According to PBEsol+D3, Ca4AgO5 in I4/m has a N(E) within ~0.2 eV of EF of 0.490 states/eV per atom.
According to PBEsol, Fe2Pt2Ni5 in C2/m has a N(E) within ~0.2 eV of EF of 1.117 states/eV per atom, an electron spin polarization in an energy window around EF of -66.97 % and a largest local spin magnetic moment μ_spin of 2.738 μB.
According to PBEsol, LiMgPtAs in F-43m has a N(E) within ~0.2 eV of EF of 0.146 states/eV per atom, a Hill-averaged shear modulus GH of 27.80 GPa, a Young's modulus (Voigt–Reuss–Hill average) of 76.27 GPa, a single-crystal elastic constant C11 of 111.6 GPa, a single-crystal elastic constant C12 of 92.79 GPa and a single-crystal elastic constant C44 of 55.23 GPa.
According to r2SCAN, Zr4NiPtGe2Si2 in Cm has a N(E) within ~0.2 eV of EF of 0.462 states/eV per atom.
According to OFR2, Hf5ZrAlAs2 in Amm2 has a N(E) within ~0.2 eV of EF of 0.275 states/eV per atom.
At the PBEsol level, Sc4SeS2 in R-3m shows a N(E) within ~0.2 eV of EF of 0.613 states/eV per atom.
According to r2SCAN+SOC, Na2FeRuSe6 in R-3 has a N(E) within ~0.2 eV of EF of 0.638 states/eV per atom, a largest local spin magnetic moment μ_spin of 2.924 μB and a maximum absolute local orbital moment of 0.055 μB.
According to LDA, CoPd3 in P4/nmm has a N(E) within ~0.2 eV of EF of 1.430 states/eV per atom, an electron spin polarization in an energy window around EF of -20.38 %, a magneto-crystalline anisotropy energy per atom (positive values indicate an easy axis) of -0.003 meV per atom, a MCA energy density (+ easy axis, − easy plane) of -0.035 MJ/m³ and a mL (most magnetic element) of 0.083 μB. Experiment gives Co0.25Pd0.75 (alloy, Fm-3m) a magnetic anisotropy constant of 0.07 MJ/m³ (perpendicular film anisotropy Ku = MsHk/2, 50 nm sputtered film on MgO seed, nominal composition, approximate).
At the AM05 level, SrMgAg5 in I-4m2 (under biaxial strain of +1% in the (001) plane) shows a N(E) within ~0.2 eV of EF of 0.387 states/eV per atom.
According to r2SCAN, MgCdSe2 in P4/mmm has a N(E) within ~0.2 eV of EF of 0.062 states/eV per atom.
According to SCAN, TiTaIrRu5 in Pmm2 (cell parameters taken from TiTaIrCo5) has a N(E) within ~0.2 eV of EF of 0.875 states/eV per atom.
According to AM05, Cu6Ge in R-3m (cell parameters taken from Cu6Sn) has a N(E) within ~0.2 eV of EF of 0.303 states/eV per atom.
According to MS1, TiTa3B4 in Pmm2 has a N(E) within ~0.2 eV of EF of 0.241 states/eV per atom.
At the MS-PBEl level, Ti4GaSiC2 in P-6m2 shows a N(E) within ~0.2 eV of EF of 0.345 states/eV per atom.
According to OFR2, Mg3Sc2Co2 in C2/m (uniaxially strained by -1.6% along [001]) has a N(E) within ~0.2 eV of EF of 0.634 states/eV per atom.
At the LDA level, Fe3Pt in Pm-3n (120° spin configuration) shows a N(E) within ~0.2 eV of EF of 1.328 states/eV per atom, a largest local spin magnetic moment μ_spin of 2.375 μB and an energy difference E − E(ferromagnetic start) of 142.3 meV per Fe atom. In the lab, Fe3Pt (Pm-3m) shows an ordered moment of 2.7 μB (for Fe).
At the PBEsol level, NiAg2Cu2Al5 in Cm shows a N(E) within ~0.2 eV of EF of 0.239 states/eV per atom.
At the r2SCAN level, Ti5Mo3 in P4/mmm (uniaxially strained by -2.25% along [001]) shows a N(E) within ~0.2 eV of EF of 1.477 states/eV per atom, an energy relative to the unstrained structure of 2.387 meV per atom and a uniaxial stress (+ tensile, − compressive) of -2.352 GPa.
According to SCAN, LaYTi2O6 in P4/mmm has a N(E) within ~0.2 eV of EF of 0.410 states/eV per atom.
According to PBEsol, TiCo in Pm-3m (uniaxially strained by -2.4% along [111]) has a N(E) within ~0.2 eV of EF of 1.189 states/eV per atom, a mean magnitude of the group velocity on the Fermi surface of 3.218 10⁵ m/s, an electron spin polarization in an energy window around EF of 6.11 %, a magneto-crystalline anisotropy energy per atom (positive values indicate an easy axis) of 0.001 meV per atom, a MCA energy density (+ easy axis, − easy plane) of 0.017 MJ/m³ and a mL (most magnetic element) of 0.024 μB.
At the PBEsol+D3(BJ) level, Ba3BiO in Pm-3m (under biaxial strain of +2% in the (111) plane) shows a N(E) within ~0.2 eV of EF of 0.546 states/eV per atom.
At the MS1 level, TiZr2C2 in Immm (+3% biaxial (001) strain at constant perpendicular cell length) shows a N(E) within ~0.2 eV of EF of 0.517 states/eV per atom.
At the PBEsol level, Mn5MoSi2 in P-4m2 shows a N(E) within ~0.2 eV of EF of 1.151 states/eV per atom and a largest local spin magnetic moment μ_spin of 0.000 μB.
According to MS1, KSbSe2 in P4/mbm has a N(E) within ~0.2 eV of EF of 0.686 states/eV per atom.